Calculated properties

Task: estimate the r²SCAN result for U2Ca4O9 (Cc).
Answer: net magnetic moment μ 0.00 μB per atom

Q: What does r²SCAN give for CdTlI3 (Cc)?
A: The net magnetic moment μ is 0.00 μB per atom.

Task: estimate the r2SCAN+U result for K8Ni2Mo3O16 (P1) (remark: the magnetic order is undecided).
Answer: net magnetic moment μ 0.07 μB per atom

Q: What does PBE give for Fe2Sc (Fd-3m)?
A: The net magnetic moment μ is 0.90 μB per atom.
As measured, Fe2Sc (P63/mmc) has a net moment of 0.967 μB/atom (at 4.2 K, by magnetometry).

Task: estimate the r²SCAN result for Nb8LaN (P4/nmm).
Answer: net magnetic moment μ 0.00 μB per atom

Q: What does HSE06+D3 give for Hg3Xe (P63/mmc)?
A: The net magnetic moment μ is 0.00 μB per atom.

Task: estimate the PBE result for stibnite (Sb2S3) (Pnma).
Answer: net magnetic moment μ 0.00 μB per atom

Task: estimate the r2SCAN+rVV10 result for Cr2CuLiSe4 (R3m).
Answer: net magnetic moment μ 0.75 μB per atom

Q: What does r²SCAN give for Mn2YLaO6 (R3)?
A: The net magnetic moment μ is 0.80 μB per atom.

Task: estimate the r²SCAN result for spinel Co2ZnO4.
Answer: net magnetic moment μ 0.00 μB per atom

Q: What does r²SCAN give for PtLi3Ge (P-6)?
A: The net magnetic moment μ is 0.00 μB per atom.

Task: estimate the PBE result for ZnTa4B4 (Immm).
Answer: net magnetic moment μ 0.00 μB per atom